Computed values

According to the RPA on the bulk modulus (on r2SCAN's orbitals), V6CoNi (Pm-3) has a random phase approximation (RPA) bulk modulus B of 194 GPa.

At the DFT-PBEsol level, NpPd7 (Fm-3m) shows a largest site-resolved magnetic moment of 2.78 μ_B, a saturation magnetisation μ_0M_s of 0.26 T, a magnitude of the spin polarization at the Fermi level of 80 % and an E(lowest non-FM order) − E(FM) of 32 meV per magnetic atom.

At the DFT (r2SCAN) level, a (21-30) slab of CoAl6Ge2 (P-62m) (spin-restricted) shows a γ_surf of 0.96 J/m².

At the full matrix elements in PBEsol, on HSE06's bands level, KNdO2 (R-3m) shows an electron mobility calculated with full electron–phonon matrix elements of 35 cm²/Vs.

At the DFT (r2SCAN) level, KCdGeAs2 (P-1) shows a bulk elastic modulus of 26 GPa.

According to DFT (r2SCAN), a (130) slab of TmCo2Ga3 (Cmcm) has a γ_surf of 1.39 J/m².

At the r2SCAN+rVV10 level, GeS2 (Pa-3) shows a V/N of 17.7 A^3/atom. Experimentally, GeS2 (I-42d) has a volume of 22.88 Å³/atom (diffraction).

According to r2SCAN+rVV10, a (110) slab of Bi2WO6 (Aea2) has a γ_surf of 0.89 J/m².

According to r2SCAN+U, Sr2CoGe2O7 (P-421m) has a G-modulus of 35 GPa and an E-modulus of 92 GPa.

At the Boltzmann equation in the hybrid HSE06 level, AlVO3 (R-3) (remark: without scattering by spins) shows a ratio of largest to smallest principal lattice thermal conductivity at 300 K from the phonon Boltzmann equation at the HSE06 level of 1.08, a min. principal κL (300 K, BTE, HSE06) of 21.02 W m⁻¹ K⁻¹ and a HSE06 lattice thermal conductivity κ_lat at 300 K, averaged over x, y and z of 21.6 W m⁻¹ K⁻¹.

According to r2SCANh, LaSiBO5 (P31) has a static k value of 10.5.

At the r2SCAN with the gap of HSE06, with independent particles level, SrLa4Al4TiO15 (Pmma) shows a largest principal static electronic refractive index n(0) of 2.06 and a single-oscillator energy E0 of 9.4 eV.

According to DFT (r2SCAN), CaS (F-43m) has a net magnetic moment μ of 0.00 μB per atom.

According to DFT (r2SCAN), a (20-23) slab of NiAs-type TiSb has a WF of 4.24 eV.

At the r2SCAN+DMFT at 600 K with a fixed double counting, paramagnetic, from the conductivity under 0.5 eV level, PrFe4B4 (P42/n) shows a DMFT plasma frequency from the optical conductivity below 0.5 eV of 2.69 eV.

At the DFT (r2SCAN) level, Sr2YO3 (Immm) shows a G-modulus of 72 GPa and an E-modulus of 177 GPa.

According to the Boltzmann equation for a metal (on r2SCAN's electron-phonon coupling, with PBEsol's spin-orbit correction), SrAu2Sb2 (P21/m) has an electronic mean free path ℓ at T = 300 K from r²SCAN, with any spin–orbit coupling correction included of 4.6 nm, a ρph(300 K) from r2SCAN with any SOC correction of 63.97 micro-ohm cm, a line resistivity at 8 nm linewidth and 300 K (square cross-section, r2SCAN with any spin-orbit coupling correction) of 72.2 micro-ohm cm, a r2SCAN Drude scattering time τ of electrons at 300 K, including any SOC correction of 6.1 fs, a ρ_max/ρ_min over crystal directions of 5.20 and a phonon-limited resistivity along the most conductive direction at 300 K of 45.95 micro-ohm cm.

At the Boltzmann equation in the hybrid HSE06+D3 level, tetradymite (Bi2Te2S) (R-3m) (temperature: 300) (remark: k-mesh untested) shows a direction-averaged lattice thermal conductivity κ_lat at 300 K from the HSE06 phonon BTE of 2.59 W m⁻¹ K⁻¹, a min. principal κL (300 K, BTE, HSE06) of 1.473 W m⁻¹ K⁻¹ and a ratio of largest to smallest principal lattice thermal conductivity at 300 K from the phonon Boltzmann equation at the HSE06 level of 2.14.

According to Meep, on r2SCAN, PuHg8 (I4/mmm) has a contrast for dense lines and spaces on the mask of 95.9 % and a mask's best-focus shift between two pitches of 17.7 nm.

At the r2SCAN+rVV10 level, Ti4Fe (I4/m) shows a largest site-resolved magnetic moment of 1.05 μ_B, a saturation magnetisation μ_0M_s of 0.10 T, a magnitude of the spin polarization at the Fermi level of 1 % and an E(lowest non-FM order) − E(FM) of 6 meV per magnetic atom.

At the anisotropic Eliashberg theory in r2SCAN level, hcp Mg (P63/mmc) shows an anisotropic Migdal–Eliashberg critical temperature Tc (r²SCAN, SOC-corrected where applicable) of 0.0 K.

According to HSE06, with a core hole, Hf2TiO6 (Pbcn) (element: O) has a spread of O 1s binding energies across sites (HSE06) of 0.10 eV.

According to Boltzmann equation in r2SCAN+rVV10, ZnInAsSe (R3m) has a κL,max/κL,min at 300 K (r2SCAN, BTE) of 1.08, a smallest eigenvalue of the κL tensor at 300 K (r2SCAN-BTE) of 9.84 W m⁻¹ K⁻¹, an average frequency-normalised phonon broadening at 300 K from r2SCAN including dispersion interactions of 1.6 % and a Tr(κL)/3 at 300 K from DFT (r2SCAN) and the Boltzmann transport equation of 10.10 W m⁻¹ K⁻¹.

At the Boltzmann equation in r2SCAN+rVV10 level, CsPrCdTe3 (Cmcm) shows an off-diagonal share of the phonon thermal conductivity at 300 K (r2SCAN including dispersion interactions) of 8.52 %, a κL,max/κL,min at 300 K (r2SCAN, BTE) of 3.54, a smallest eigenvalue of the κL tensor at 300 K (r2SCAN-BTE) of 0.39 W m⁻¹ K⁻¹, an average frequency-normalised phonon broadening at 300 K from r2SCAN including dispersion interactions of 2.5 % and a Tr(κL)/3 at 300 K from DFT (r2SCAN) and the Boltzmann transport equation of 0.88 W m⁻¹ K⁻¹.